Simulation summary

r2SCAN+U run on delafossite CuInO2 (R-3m), temperature: 300, grain: 50 finished: lattice thermal conductivity in its best direction at 300 K by the Boltzmann equation in r2SCAN+U = 38.67 W/(m K), mean lattice thermal conductivity with one isotope of each element at 300 K by the Boltzmann equation in r2SCAN+U = 31.48 W/(m K), share of the heat-carrying phonons' scattering that is by four-phonon collisions at 300 K by the Boltzmann equation in r2SCAN+U = 11.3 %, free path beyond which half of the heat is carried at 300 K by the Boltzmann equation in r2SCAN+U = 173.0 nm, lattice thermal conductivity along a at 300 K by the Boltzmann equation in r2SCAN+U = 26.77 W/(m K), lattice thermal conductivity along b at 300 K by the Boltzmann equation in r2SCAN+U = 26.77 W/(m K)
r2SCAN+U run on orthorhombic Ac2Cu2O5 (No. 55), temperature: 300 (remark: without scattering by spins) finished: lattice thermal conductivity in its best direction at 300 K by the Boltzmann equation in r2SCAN+U = 4.35 W/(m K), mean lattice thermal conductivity with one isotope of each element at 300 K by the Boltzmann equation in r2SCAN+U = 3.16 W/(m K), lattice thermal conductivity along a at 300 K by the Boltzmann equation in r2SCAN+U = 2.53 W/(m K), lattice thermal conductivity along b at 300 K by the Boltzmann equation in r2SCAN+U = 2.57 W/(m K), lattice thermal conductivity along c at 300 K by the Boltzmann equation in r2SCAN+U = 4.35 W/(m K)
r2SCAN+U run on rhombohedral InMo(BO3)2 (No. 148), temperature: 300 (remark: without scattering by spins) finished: lattice thermal conductivity in its best direction at 300 K by the Boltzmann equation in r2SCAN+U = 21.77 W/(m K), mean lattice thermal conductivity with one isotope of each element at 300 K by the Boltzmann equation in r2SCAN+U = 21.17 W/(m K), lattice thermal conductivity along a at 300 K by the Boltzmann equation in r2SCAN+U = 21.77 W/(m K), lattice thermal conductivity along b at 300 K by the Boltzmann equation in r2SCAN+U = 21.77 W/(m K), lattice thermal conductivity along c at 300 K by the Boltzmann equation in r2SCAN+U = 18.23 W/(m K)
r2SCAN+U+rVV10 run on monoclinic LiCuCl4 (No. 14) finished: lattice thermal conductivity in its best direction at 300 K by the Boltzmann equation in r2SCAN+U = 1.93 W/(m K)
r2SCAN+U run on cubic Ba2VWO6 (No. 225), temperature: 300 (remark: without scattering by spins) finished: lattice thermal conductivity in its best direction at 300 K by the Boltzmann equation in r2SCAN+U = 9.02 W/(m K), mean lattice thermal conductivity with one isotope of each element at 300 K by the Boltzmann equation in r2SCAN+U = 9.12 W/(m K), lattice thermal conductivity along a at 300 K by the Boltzmann equation in r2SCAN+U = 9.02 W/(m K), lattice thermal conductivity along b at 300 K by the Boltzmann equation in r2SCAN+U = 9.02 W/(m K), lattice thermal conductivity along c at 300 K by the Boltzmann equation in r2SCAN+U = 9.02 W/(m K)
r2SCAN+U run on triclinic MgMoO4 (No. 2), temperature: 300 finished: lattice thermal conductivity in its best direction at 300 K by the Boltzmann equation in r2SCAN+U = 2.54 W/(m K), mean lattice thermal conductivity with one isotope of each element at 300 K by the Boltzmann equation in r2SCAN+U = 2.36 W/(m K), share of the heat-carrying phonons' scattering that is by four-phonon collisions at 300 K by the Boltzmann equation in r2SCAN+U = 25.1 %, free path beyond which half of the heat is carried at 300 K by the Boltzmann equation in r2SCAN+U = 27.8 nm, lattice thermal conductivity along a at 300 K by the Boltzmann equation in r2SCAN+U = 2.54 W/(m K), lattice thermal conductivity along b at 300 K by the Boltzmann equation in r2SCAN+U = 2.38 W/(m K)
r2SCAN+U run on VO2(M1) (P21/c), temperature: 300 (remark: without scattering by spins) finished: lattice thermal conductivity in its best direction at 300 K by the Boltzmann equation in r2SCAN+U = 6.00 W/(m K), mean lattice thermal conductivity with one isotope of each element at 300 K by the Boltzmann equation in r2SCAN+U = 5.46 W/(m K), lattice thermal conductivity along a at 300 K by the Boltzmann equation in r2SCAN+U = 5.92 W/(m K), lattice thermal conductivity along b at 300 K by the Boltzmann equation in r2SCAN+U = 5.07 W/(m K), lattice thermal conductivity along c at 300 K by the Boltzmann equation in r2SCAN+U = 5.35 W/(m K); vs experiment: thermal conductivity = 3.5 W/(m K) (polycrystal, 99% dense, 295 K, laser flash)
r2SCAN+U run on orthorhombic MnTiO4 (No. 65), temperature: 300 (remark: without scattering by spins) finished: lattice thermal conductivity in its best direction at 300 K by the Boltzmann equation in r2SCAN+U = 31.18 W/(m K), mean lattice thermal conductivity with one isotope of each element at 300 K by the Boltzmann equation in r2SCAN+U = 22.72 W/(m K), lattice thermal conductivity along a at 300 K by the Boltzmann equation in r2SCAN+U = 19.18 W/(m K), lattice thermal conductivity along b at 300 K by the Boltzmann equation in r2SCAN+U = 17.41 W/(m K), lattice thermal conductivity along c at 300 K by the Boltzmann equation in r2SCAN+U = 31.18 W/(m K)
r2SCAN+U run on SrPbCu4O4 (P-1), temperature: 300 finished: lattice thermal conductivity in its best direction at 300 K by the Boltzmann equation in r2SCAN+U = 1.22 W/(m K), mean lattice thermal conductivity with one isotope of each element at 300 K by the Boltzmann equation in r2SCAN+U = 1.05 W/(m K), share of the heat-carrying phonons' scattering that is by four-phonon collisions at 300 K by the Boltzmann equation in r2SCAN+U = 23.0 %, free path beyond which half of the heat is carried at 300 K by the Boltzmann equation in r2SCAN+U = 5.7 nm, lattice thermal conductivity along a at 300 K by the Boltzmann equation in r2SCAN+U = 0.94 W/(m K), lattice thermal conductivity along b at 300 K by the Boltzmann equation in r2SCAN+U = 1.17 W/(m K)
r2SCAN+U run on spinel MgFe2O4, temperature: 300 (remark: without scattering by spins) finished: lattice thermal conductivity in its best direction at 300 K by the Boltzmann equation in r2SCAN+U = 21.61 W/(m K), mean lattice thermal conductivity with one isotope of each element at 300 K by the Boltzmann equation in r2SCAN+U = 21.74 W/(m K), lattice thermal conductivity along a at 300 K by the Boltzmann equation in r2SCAN+U = 21.61 W/(m K), lattice thermal conductivity along b at 300 K by the Boltzmann equation in r2SCAN+U = 21.61 W/(m K), lattice thermal conductivity along c at 300 K by the Boltzmann equation in r2SCAN+U = 21.61 W/(m K)
r2SCAN+U run on rhombohedral MnZr(BO3)2 (No. 148), temperature: 300 (remark: without scattering by spins) finished: lattice thermal conductivity in its best direction at 300 K by the Boltzmann equation in r2SCAN+U = 7.32 W/(m K), mean lattice thermal conductivity with one isotope of each element at 300 K by the Boltzmann equation in r2SCAN+U = 6.87 W/(m K), lattice thermal conductivity along a at 300 K by the Boltzmann equation in r2SCAN+U = 7.32 W/(m K), lattice thermal conductivity along b at 300 K by the Boltzmann equation in r2SCAN+U = 7.32 W/(m K), lattice thermal conductivity along c at 300 K by the Boltzmann equation in r2SCAN+U = 5.52 W/(m K)
r2SCAN+U run on rhombohedral Cs5Tl3Ni8Cr12O48 (No. 146), temperature: 300 (remark: without scattering by spins) finished: lattice thermal conductivity in its best direction at 300 K by the Boltzmann equation in r2SCAN+U = 0.68 W/(m K), mean lattice thermal conductivity with one isotope of each element at 300 K by the Boltzmann equation in r2SCAN+U = 0.68 W/(m K), lattice thermal conductivity along a at 300 K by the Boltzmann equation in r2SCAN+U = 0.68 W/(m K), lattice thermal conductivity along b at 300 K by the Boltzmann equation in r2SCAN+U = 0.68 W/(m K), lattice thermal conductivity along c at 300 K by the Boltzmann equation in r2SCAN+U = 0.66 W/(m K)
r2SCAN+U run on layered LiCrO2 (R-3m), temperature: 300 (remark: without scattering by spins) finished: lattice thermal conductivity in its best direction at 300 K by the Boltzmann equation in r2SCAN+U = 20.10 W/(m K), mean lattice thermal conductivity with one isotope of each element at 300 K by the Boltzmann equation in r2SCAN+U = 15.41 W/(m K), lattice thermal conductivity along a at 300 K by the Boltzmann equation in r2SCAN+U = 20.10 W/(m K), lattice thermal conductivity along b at 300 K by the Boltzmann equation in r2SCAN+U = 20.10 W/(m K), lattice thermal conductivity along c at 300 K by the Boltzmann equation in r2SCAN+U = 5.29 W/(m K)
r2SCAN+U run on triclinic CsNiO2 (No. 2), temperature: 300 (remark: without scattering by spins) finished: lattice thermal conductivity in its best direction at 300 K by the Boltzmann equation in r2SCAN+U = 10.15 W/(m K), mean lattice thermal conductivity with one isotope of each element at 300 K by the Boltzmann equation in r2SCAN+U = 4.27 W/(m K), lattice thermal conductivity along a at 300 K by the Boltzmann equation in r2SCAN+U = 0.87 W/(m K), lattice thermal conductivity along b at 300 K by the Boltzmann equation in r2SCAN+U = 1.30 W/(m K), lattice thermal conductivity along c at 300 K by the Boltzmann equation in r2SCAN+U = 10.15 W/(m K)
r2SCAN+U run on hexagonal Mg2W3O8 (No. 186), temperature: 300, grain: 50 finished: lattice thermal conductivity in its best direction at 300 K by the Boltzmann equation in r2SCAN+U = 23.46 W/(m K), mean lattice thermal conductivity with one isotope of each element at 300 K by the Boltzmann equation in r2SCAN+U = 19.81 W/(m K), share of the heat-carrying phonons' scattering that is by four-phonon collisions at 300 K by the Boltzmann equation in r2SCAN+U = 1.8 %, free path beyond which half of the heat is carried at 300 K by the Boltzmann equation in r2SCAN+U = 101.9 nm, lattice thermal conductivity along a at 300 K by the Boltzmann equation in r2SCAN+U = 23.46 W/(m K), lattice thermal conductivity along b at 300 K by the Boltzmann equation in r2SCAN+U = 23.46 W/(m K)
r2SCAN+U run on monoclinic ordered K0.5Li0.5VSi2O6 (No. 12), temperature: 300 (remark: without scattering by spins) finished: lattice thermal conductivity in its best direction at 300 K by the Boltzmann equation in r2SCAN+U = 12.42 W/(m K), mean lattice thermal conductivity with one isotope of each element at 300 K by the Boltzmann equation in r2SCAN+U = 8.28 W/(m K), lattice thermal conductivity along a at 300 K by the Boltzmann equation in r2SCAN+U = 12.42 W/(m K), lattice thermal conductivity along b at 300 K by the Boltzmann equation in r2SCAN+U = 11.18 W/(m K), lattice thermal conductivity along c at 300 K by the Boltzmann equation in r2SCAN+U = 1.44 W/(m K)
r2SCAN+U run on cubic GeV2O4 (No. 227), temperature: 300 (remark: without scattering by spins) finished: lattice thermal conductivity in its best direction at 300 K by the Boltzmann equation in r2SCAN+U = 44.97 W/(m K), mean lattice thermal conductivity with one isotope of each element at 300 K by the Boltzmann equation in r2SCAN+U = 46.11 W/(m K), lattice thermal conductivity along a at 300 K by the Boltzmann equation in r2SCAN+U = 44.97 W/(m K), lattice thermal conductivity along b at 300 K by the Boltzmann equation in r2SCAN+U = 44.97 W/(m K), lattice thermal conductivity along c at 300 K by the Boltzmann equation in r2SCAN+U = 44.97 W/(m K)
r2SCAN+U run on monoclinic WO3 (No. 14), temperature: 300 finished: lattice thermal conductivity in its best direction at 300 K by the Boltzmann equation in r2SCAN+U = 11.06 W/(m K), mean lattice thermal conductivity with one isotope of each element at 300 K by the Boltzmann equation in r2SCAN+U = 8.59 W/(m K), share of the heat-carrying phonons' scattering that is by four-phonon collisions at 300 K by the Boltzmann equation in r2SCAN+U = 6.1 %, free path beyond which half of the heat is carried at 300 K by the Boltzmann equation in r2SCAN+U = 17.4 nm, lattice thermal conductivity along a at 300 K by the Boltzmann equation in r2SCAN+U = 11.06 W/(m K), lattice thermal conductivity along b at 300 K by the Boltzmann equation in r2SCAN+U = 8.65 W/(m K)
r2SCAN+U run on orthorhombic KCuO2 (No. 63), temperature: 300 finished: lattice thermal conductivity in its best direction at 300 K by the Boltzmann equation in r2SCAN+U = 13.20 W/(m K), mean lattice thermal conductivity with one isotope of each element at 300 K by the Boltzmann equation in r2SCAN+U = 6.28 W/(m K), share of the heat-carrying phonons' scattering that is by four-phonon collisions at 300 K by the Boltzmann equation in r2SCAN+U = 15.2 %, free path beyond which half of the heat is carried at 300 K by the Boltzmann equation in r2SCAN+U = 8.2 nm, lattice thermal conductivity along a at 300 K by the Boltzmann equation in r2SCAN+U = 2.04 W/(m K), lattice thermal conductivity along b at 300 K by the Boltzmann equation in r2SCAN+U = 3.35 W/(m K)
r2SCAN+U run on rhombohedral Mg4NiO5 (No. 166), temperature: 300 (remark: without scattering by spins) finished: lattice thermal conductivity in its best direction at 300 K by the Boltzmann equation in r2SCAN+U = 24.94 W/(m K), mean lattice thermal conductivity with one isotope of each element at 300 K by the Boltzmann equation in r2SCAN+U = 22.88 W/(m K), lattice thermal conductivity along a at 300 K by the Boltzmann equation in r2SCAN+U = 24.94 W/(m K), lattice thermal conductivity along b at 300 K by the Boltzmann equation in r2SCAN+U = 24.94 W/(m K), lattice thermal conductivity along c at 300 K by the Boltzmann equation in r2SCAN+U = 13.05 W/(m K)
r2SCAN+U run on rhombohedral NiSiO3 (No. 148), temperature: 300 (remark: without scattering by spins) finished: lattice thermal conductivity in its best direction at 300 K by the Boltzmann equation in r2SCAN+U = 24.21 W/(m K), mean lattice thermal conductivity with one isotope of each element at 300 K by the Boltzmann equation in r2SCAN+U = 23.79 W/(m K), lattice thermal conductivity along a at 300 K by the Boltzmann equation in r2SCAN+U = 24.21 W/(m K), lattice thermal conductivity along b at 300 K by the Boltzmann equation in r2SCAN+U = 24.21 W/(m K), lattice thermal conductivity along c at 300 K by the Boltzmann equation in r2SCAN+U = 21.37 W/(m K)
r2SCAN+U run on trigonal CuBe2AlO4 (No. 164), temperature: 300, grain: 20 finished: lattice thermal conductivity in its best direction at 300 K by the Boltzmann equation in r2SCAN+U = 102.59 W/(m K), mean lattice thermal conductivity with one isotope of each element at 300 K by the Boltzmann equation in r2SCAN+U = 88.59 W/(m K), share of the heat-carrying phonons' scattering that is by four-phonon collisions at 300 K by the Boltzmann equation in r2SCAN+U = 6.4 %, free path beyond which half of the heat is carried at 300 K by the Boltzmann equation in r2SCAN+U = 53.3 nm, lattice thermal conductivity along a at 300 K by the Boltzmann equation in r2SCAN+U = 102.59 W/(m K), lattice thermal conductivity along b at 300 K by the Boltzmann equation in r2SCAN+U = 102.59 W/(m K)
r2SCAN+U run on tetragonal CuBO2 (No. 122), temperature: 300 finished: lattice thermal conductivity in its best direction at 300 K by the Boltzmann equation in r2SCAN+U = 10.31 W/(m K), mean lattice thermal conductivity with one isotope of each element at 300 K by the Boltzmann equation in r2SCAN+U = 10.07 W/(m K), share of the heat-carrying phonons' scattering that is by four-phonon collisions at 300 K by the Boltzmann equation in r2SCAN+U = 23.2 %, free path beyond which half of the heat is carried at 300 K by the Boltzmann equation in r2SCAN+U = 63.2 nm, lattice thermal conductivity along a at 300 K by the Boltzmann equation in r2SCAN+U = 9.79 W/(m K), lattice thermal conductivity along b at 300 K by the Boltzmann equation in r2SCAN+U = 9.79 W/(m K)
r2SCAN+U run on monoclinic Sr3WO6 (No. 14), temperature: 300 finished: lattice thermal conductivity in its best direction at 300 K by the Boltzmann equation in r2SCAN+U = 1.94 W/(m K), mean lattice thermal conductivity with one isotope of each element at 300 K by the Boltzmann equation in r2SCAN+U = 1.80 W/(m K), share of the heat-carrying phonons' scattering that is by four-phonon collisions at 300 K by the Boltzmann equation in r2SCAN+U = 18.8 %, free path beyond which half of the heat is carried at 300 K by the Boltzmann equation in r2SCAN+U = 13.8 nm, lattice thermal conductivity along a at 300 K by the Boltzmann equation in r2SCAN+U = 1.71 W/(m K), lattice thermal conductivity along b at 300 K by the Boltzmann equation in r2SCAN+U = 1.76 W/(m K)